Computed values

Within PBEsol, Ti2LuNaO6 (Amm2, #38) (remark: doubtful: it includes the strain energy of another functional's geometry) is found to have an enthalpy of formation of -3.0 eV/atom.
Mn3Co3Sn2 (P4mm) was studied in SevenNet-l3i5 (machine-learned potential) (remark: not the ground state), where its lowest zone-center optical phonon frequency (negative if imaginary) equals 94.44 cm^-1.
HfZrO4 (P-4m2) (-3% biaxial strain in the (001) plane, other dimensions held) was studied in HSE06@PBE, where its calculated minimum vertical band gap equals 6.451 eV.
rock-salt SrTe (Fm-3m) was studied in PBEsol, where its bulk modulus equals 36 GPa. Experiment gives SrTe (Fm-3m) a bulk modulus of 40 GPa.
Within LDA, AgMo (Cmmm, #65) (under biaxial strain of +1.6% in the (001) plane) is found to have an average volume per atom of 16 A^3/atom.
Zn4HgS3Se2 (Cm, #8) was studied in PET-MAD-S 1.6 (machine-learned potential), where its enthalpy of formation equals -0.8 eV/atom.
Within r²SCAN, WSeTe (P63mc, #186) (remark: doubtful: it includes the strain energy of another functional's geometry) is found to have an enthalpy of formation of -0.3 eV/atom.
Within GLLB-SC, GeSiO4 (P21) is found to have an average electron effective mass of 0.67 m₀.
Within PBE, Ba2NiVO6 (P4/mmm) is found to have a mass density of 6.230 g/cm³, a mean NN distance of 2.095 angstrom, a unit-cell parameter a of 3.929 angstrom, a c-axis lattice parameter of 8.292 angstrom and an average of the 4 shortest interatomic distances from the Ni site of 1.965 angstrom.
Within PBE, MoW3O12 (Pmm2, #25) (under biaxial strain of -0.8% in the (001) plane) (remark: doubtful) is found to have an average electron effective mass of 0.25 m₀.
Within r2SCAN+rVV10, a 2D sheet of GeSb2Te4 (remark: doubtful) is found to have an E_vac − E_CBM of 4.7 eV.
Within LDA, NbTaLiKS6 (R3, #146) is found to have a hole effective mass mh* harmonically averaged over directions of 1.042 m₀.
Within optB88-vdW, In4PAs3 (P-43m, #215) is found to have an average volume per atom of 29 A^3/atom.
baddeleyite-type HfO2 (under biaxial strain of -1% in the (100) plane) was studied in PBE, where its strain energy equals 3.206 meV/atom and its half-trace of the in-plane stress tensor (compression negative) equals -4.188 GPa.
Within PBEsol, Ni2Co3Fe5 (Cmmm, #65) (under biaxial strain of -1% in the (001) plane) is found to have a unit-cell parameter a of 3.528 angstrom, a length of lattice vector b of 17.70 angstrom, a c-axis lattice parameter of 3.441 angstrom, a mass density of 8.864 g/cm³, a mean NN distance of 2.462 angstrom and a min. Co–1NN distance of 2.460 angstrom.
MgZnSe2 (Pmc21) was studied in PBE+D3(BJ), where its average volume per atom equals 24 A^3/atom.
Within PBE, NbTa7 (Im-3m, #229) is found to have a lowest zone-center optical phonon frequency (negative if imaginary) of 87.01 cm^-1.
MnFe3Pt2Pd2 (Pmmm) was studied in PBEsol, where its average volume per atom equals 14 A^3/atom.
Pt2ZrSe6 (P-3m1, #164) (under biaxial strain of -1.2% in the (0001) plane) was studied in rev-vdW-DF2, where its out-of-plane strain ε⊥ for the (0001) orientation equals 1.377 %.
Within PBE+rVV10L, Mo3WO12 (Pm, #6) (ε_[100] = +1.5%, uniaxial) is found to have an average electron effective mass of 1.12 m₀.
HfTiSe4 (Pc) was studied in SevenNet-0 (machine-learned potential), where its G_VRH equals 22.24 GPa, its isotropic Young's modulus in the Voigt–Reuss–Hill (VRH) scheme equals 59.79 GPa, its ν_VRH equals 0.344, its polycrystalline P-wave velocity equals 3.799 km s⁻¹, its transverse acoustic velocity vT in polycrystalline form equals 1.853 km s⁻¹ and its θD from the mean sound velocity equals 217.4 K.
Cu3AsS4 (Pmn21) (+1.6% biaxial strain in the (001) plane, other dimensions held) was studied in SCAN (remark: doubtful: the gap is so narrow that the bands may be crossed or inverted), where its calculated minimum vertical band gap equals 0.036 eV. In the lab, unstrained Cu3AsS4 (Pmn21) shows a smallest direct gap of 1.44 eV (optical and photocurrent spectra).
Within PBEsol, Al2InYO6 (R32, #155) (remark: without LO-TO splitting) is found to have a top zone-centre optical mode of 742 cm^-1.
Within HSE06@PBE, CdHgS2 (P3m1) is found to have a calculated minimum vertical band gap of 1.109 eV.
WMoS2Se2 (P-6m2) (-0.5% biaxial strain in the (0001) plane) was studied in GW (G0W0 from PBE), where its calculated band gap equals 1.2 eV. Measurements on WMoS2Se2 (alloy, P63/mmc) find an optical gap of 1.74 eV (nanostructure, UV-Vis absorbance).
Within HSE06@PBE, ilmenite-type ZnGeO3 (R-3) (at 4.5 GPa) is found to have a calculated band gap of 4.5 eV.
wurtzite SiGe (P63mc, #186) (ε_[1-100] = -0.75%, uniaxial) was studied in HSE06, where its calculated band gap equals 0.9 eV. In experiments on Si0.5Ge0.5 (alloy, amorphous), the optical gap is 1.43 eV (film, hydrogenated a-Si,Ge:H, about 50 at.% Ge, magnetron sputtered, Tauc plot).
Within RPBE, RuVO3 (R32, #155) is found to have an electronic density of states near the Fermi level (within about 0.2 eV) of 0.492 states/eV per atom, a spin polarization near the Fermi level of 89.63 % and a largest atomic spin magnetic moment of 1.192 μ_B.
ScPO4 (I-4, #82) (under biaxial strain of +0.8% in the (001) plane) was studied in PBE, where its average volume per atom equals 22 A^3/atom. As measured, unstrained ScPO4 (I41/amd) has a volume of 10.43 Å³/atom (diffraction).
Within r²SCAN, beta-Sn3N4 is found to have a calculated minimum vertical band gap of 0.532 eV. Experiment gives Sn3N4 (γ, spinel, Fd-3m) a band gap of 1.55 eV.
CdMgTe2 (P-4m2, #115) was studied in optB88-vdW, where its calculated minimum vertical band gap equals 1.332 eV.
Within GFN1-xTB (tight binding), Al2InP3 (P3m1, #156) is found to have an average volume per atom of 23 A^3/atom.